Simulation summary

BaAu in R$\bar{3}$m, on the lattice of BaIr by DFT-HSE06 (remark: doubtful) → mean density of states in a window of roughly ±0.2 eV centred on E$_F$ 0.612 states/eV per atom, Fermi velocity averaged over the Fermi surface 2.822 10⁵ m/s
CdHgBe$_2$Te$_4$ in P3m1 by DFT (LDA) (remark: doubtful: it includes the strain energy of another functional's geometry) → heat of formation -0.2 eV atom⁻¹
RbCaH$_2$F in P4/mmm by r²SCAN+D3(BJ) → calculated energy gap 3.6 eV
MgZn2F6 in P-31m by rev-vdW-DF2 → heat of formation -2.7 eV atom⁻¹
B$_2$PAs in P$\bar{4}$m2 by GFN1-xTB (tight binding) → volume per atom 13 A^3/atom
Ta$_6$C$_5$ in C2/m by N12 → calculated energy gap 0.0 eV
Pd$_3$B in P6$_3$22 by DFT-r2SCAN → 300 K lattice-scattering resistivity in the basal plane 12.21 micro-ohm cm, 300 K lattice-scattering resistivity along c 9.400 micro-ohm cm, electron-phonon coupling constant λ 0.280, electronic mean free path ℓ at 300 K 11.32 nm [lab value: Pd3B (Pnma): resistivity 10 μΩ cm (293 K)]
V$_3$B$_4$ in Immm, +1% uniaxial strain along [100] by DFT-PBEsol → volume per atom 8 A^3/atom [lab value: unstrained V3B4 (Immm): volume 8.52 Å³/atom (diffraction)]